gupeiite (triiron silicide) by r²SCANh → magnetic moment 1.8 μB per atom [experimental value: saturation moment per atom 1.21 μB (D0_3 (AlFe3 type), 6.5 K)]
cubic GaSe8V4 by optB88-vdW → magnetic moment 0.4 μB per atom [experimental value: GaSe8V4 (rhombohedral distorted lacunar spinel, R3m): saturation moment per atom 0.06538 μB (1.8 K, SQUID magnetometry)]
manganese aluminate spinel by vdW-DF3-opt2 (remark: in its own antiferromagnetic order) → magnetic moment 0.0 μB per atom
gamma′-Ni3Al in Pm-3m by rVV10 → magnetic moment 0.2 μB per atom [experimental value: saturation moment per atom 0.0575 μB (L12)]
tetragonal cesium superoxide in I4/mmm, #139 by rVV10 → magnetic moment 0.3 μB per atom
manganese germanium diarsenide in I-42d, #122 by B3LYP (remark: in its own antiferromagnetic order) → magnetic moment 0.0 μB per atom
CeIn3 in Pm-3m by r²SCAN+D4 (remark: in its own antiferromagnetic order) → magnetic moment 0.0 μB per atom
orthorhombic YFeO3 in Pnma by LAK (remark: in its own antiferromagnetic order) → magnetic moment 0.0 μB per atom
Co3Al2Si3O12 in Ia-3d by rVV10 (remark: in its own antiferromagnetic order) → magnetic moment 0.0 μB per atom
B20Eu9MgO41S2 in P6_3/m, #176 by DFT-PBE → magnetic moment 0.8 μB per atom
fluorite-type lanthanum dihydride by revTPSS → magnetic moment 0.0 μB per atom
Cr3Si in Pm-3n by AM05 → magnetic moment 0.0 μB per atom
MoPt2-type VPt2 in Immm by r²SCAN-L → magnetic moment 0.0 μB per atom
B3Cr5 in I4/mcm, #140 by rev-vdW-DF2 → magnetic moment 0.0 μB per atom
siderite (FeCO3) in R-3c by MS2 → magnetic moment 0.0 μB per atom
EuGeKS4 in P2_1, #4 by B3LYP → magnetic moment 0.9 μB per atom
uranium trisilicide in Pm-3m, #221 by AM05 → magnetic moment 0.0 μB per atom
URu2Si2 in I4/mmm by r²SCAN+D3 → magnetic moment 0.5 μB per atom
monoclinic WO2 in P21/c by B3LYP → magnetic moment 0.0 μB per atom
rutile iridium oxide by SCAN (remark: in its own antiferromagnetic order) → magnetic moment 0.0 μB per atom
A15 Nb3Pb in Pm-3n by revPBE → magnetic moment 0.0 μB per atom
inverse spinel nickel ferrite in Imma, #74 by DFT-HSE06 → magnetic moment 0.3 μB per atom [experimental value: NiFe2O4 (spinel, Fd-3m): saturation moment per atom 0.314 μB]
rhombohedral bismuth ferrite in R3c, #161 by optB88-vdW (remark: in its own antiferromagnetic order) → magnetic moment 0.0 μB per atom [experimental value: BiFeO3 (perovskite): saturation moment per atom 0.01 μB (in a saturating field, 5 K, weak ferromagnetism of canted antiferromagnet, epitaxial film, SQUID magnetometry)]
spinel CdFe2O4 in Fd-3m by optB86b-vdW (remark: in its own antiferromagnetic order) → magnetic moment 0.0 μB per atom